Computed values

Formula  Space group  Case  observed  Theory  Remark  Cell volume per atom [Å³ per atom]
Fe4Co2PtNi  Amm2  -  -  PET-OMat-S (machine-learned potential)  -  12.1
YP2  P6/mmm  -  -  LDA  -  17.7
SnSi2S6  C2  -  -  PBE  -  24.5
AuAlTe2  P-3m1  -  -  PBEsol  -  23.8
magnesium germanium nitride  P3m1  -  -  SevenNet-l3i5 (machine-learned potential)  -  12.3
Bi3Te2Se  P-3m1  -  -  r2SCAN+D3(BJ)-ATM  -  33.4
Ga5PAs4  R3m  (0001) in-plane biaxial strain of -1%  -  PBE  -  22.8
Bi4NO4I  C2/m  -  -  PBEsol  -  18.5
Li2AuTl  F-43m  -  volume = 17.56 Å³/atom (diffraction)  PET-OMAD-S (machine-learned potential)  -  17.4
spinel cadmium indate  -  -  volume = 13.75 Å³/atom (diffraction)  PBEsol  -  13.8
Ga3N2As  Imm2  -  -  LDA  -  14.2
TiSiC2  R3m  -0.75% biaxial strain in the (0001) plane  -  PET-OMat-S+D3(BJ) (machine-learned potential)  -  11.5
Nb2Ti3N5  I4/mmm  -  -  r²SCAN  -  10.1
Ti4Si3Ge  P2/m  -  -  revPBE  -  15.4
Ti2GeO  Cmmm  -  -  MACE-MPA-0 (machine-learned potential)  doubtful: it relaxed to a cell whose proportions differ from the given one's by over 8%  15.2
ErCr6Pb6  Cmmm  -  -  PBE  -  21.4